SC16 gallium monoarsenide by WC (remark: doubtful: it includes the strain energy of another functional's geometry) => enthalpy of formation -0.19 eV per atom [lab value: GaAs (F-43m): formation enthalpy -71 kJ/mol, or -0.37 eV/atom (298 K, thermochemical tables)]
Be2PbSiP4 (space group I-4) by SG4 => enthalpy of formation -0.14 eV per atom
TaSi3Ge4 (space group R3m) by mBEEF (remark: doubtful: it includes the strain energy of another functional's geometry) => enthalpy of formation 0.37 eV per atom
MnAu4 (space group C2/m) by SevenNet-l3i5 (machine-learned potential) (remark: not the ground state) => enthalpy of formation -0.07 eV per atom
AgPdO2 (space group Pmmm) by MACE-MPA-0 (machine-learned potential) => enthalpy of formation -0.44 eV per atom
VSbO5 (space group C2/c) by PBEsol => enthalpy of formation -1.85 eV per atom
InGa4Sb5 (space group Imm2) by r2SCAN => enthalpy of formation -0.23 eV per atom
KTlTeSe4 (space group Cm) by optB88-vdW (remark: doubtful: it includes the strain energy of another functional's geometry) => enthalpy of formation -0.44 eV per atom
In2AlBN4 (space group Amm2) by PBEsol (remark: doubtful: two programs disagree under PBEsol) => enthalpy of formation -0.33 eV per atom
ScZrRuCu (space group F-43m) by r2SCAN => enthalpy of formation -0.45 eV per atom
Zn2Sn2AsSb3 (space group C2) by PBEsol => enthalpy of formation -0.04 eV per atom
Sn2Ge2Te5Se3 (space group P1) by PBEsol => enthalpy of formation -0.08 eV per atom
AlGaTe3 (space group Cmc21) by r2SCAN+D3(BJ) => enthalpy of formation -0.42 eV per atom
FeSnSi (space group I4/mmm) by GAM => enthalpy of formation -0.10 eV per atom
Hf2Ti2CN3 (space group Cmmm) by r2SCAN => enthalpy of formation -1.71 eV per atom
LaAuTe (space group P4/nmm) by r2SCAN => enthalpy of formation -1.33 eV per atom
3C-BaCrO3 by r2SCAN (remark: not the ground state) => enthalpy of formation -2.57 eV per atom
TaRh (space group Cmcm) by MACE-MPA-0 (machine-learned potential) => enthalpy of formation -0.46 eV per atom
Sc3HgGa2 (space group P4/mmm) by PET-OMAD-S (machine-learned potential) => enthalpy of formation -0.61 eV per atom
RbKAgRhH6 (space group P3m1) by rev-vdW-DF2 => enthalpy of formation -0.24 eV per atom
Al4C2SSe (space group I-4) by vdW-DF3-opt2 => enthalpy of formation -0.59 eV per atom
TaMoZnPt (space group Pmmm) by LDA (remark: doubtful: it includes the strain energy of another functional's geometry) => enthalpy of formation -0.31 eV per atom
Lu4SnC2Sb (space group P-6m2) by PBEsol => enthalpy of formation -0.70 eV per atom
MgCd4Se2Te3 (space group R3m) by PET-OMat-S (machine-learned potential) => enthalpy of formation -0.60 eV per atom